{"formula": "PtNiGeSi", "sg": "#31", "xc": "PET-MAD-S 1.6 (machine-learned potential)", "mean atomic volume [Å^3/atom]": 14}
{"formula": "rhombohedral LaAlO3", "sg": "R-3c", "case": "+0.75% uniaxial strain along [11-20]", "xc": "MACE-MPA-0 (machine-learned potential)", "mean atomic volume [Å^3/atom]": 11, "measured": "unstrained LaAlO3 (R-3c): volume = 10.85 Å³/atom (diffraction)"}
{"formula": "HfZrSe4", "sg": "Pmmn", "xc": "DFT-LDA", "mean atomic volume [Å^3/atom]": 23}
{"formula": "B₂NAs", "sg": "#156", "xc": "rev-vdW-DF2", "mean atomic volume [Å^3/atom]": 10}
{"formula": "CsBiF₄", "sg": "#166", "case": "at 3 GPa", "xc": "CHGNet 0.3.0 (machine-learned potential)", "mean atomic volume [Å^3/atom]": 19}
{"formula": "rock-salt PbTe", "sg": "#225", "case": "+0.5% uniaxial strain along [001]", "xc": "GFN1-xTB (tight binding)", "mean atomic volume [Å^3/atom]": 30, "measured": "unstrained PbTe (Fm-3m): volume = 33.36 Å³/atom (120 K, diffraction)"}
{"formula": "4H-SiC", "xc": "r2SCAN meta-GGA", "mean atomic volume [Å^3/atom]": 10, "measured": "SiC (27-layer polytype, R3m): volume = 10.34 Å³/atom (diffraction)"}
{"formula": "GeGa₂S₄", "sg": "#166", "xc": "rev-vdW-DF2", "mean atomic volume [Å^3/atom]": 19}
{"formula": "Bi₅SbS₆", "sg": "#156", "xc": "PBE+D3(BJ)", "mean atomic volume [Å^3/atom]": 26}
{"formula": "CePd₂P₂", "sg": "#139", "xc": "DFT (PBE)", "mean atomic volume [Å^3/atom]": 17}
{"formula": "ordered Ta₀.₅Nb₀.₅P", "sg": "#187", "xc": "DFT (PBEsol)", "mean atomic volume [Å^3/atom]": 16}
{"formula": "HfZrTiN₃", "sg": "#156", "case": "-2.4% biaxial strain in the (0001) plane", "xc": "r2SCAN meta-GGA", "mean atomic volume [Å^3/atom]": 11}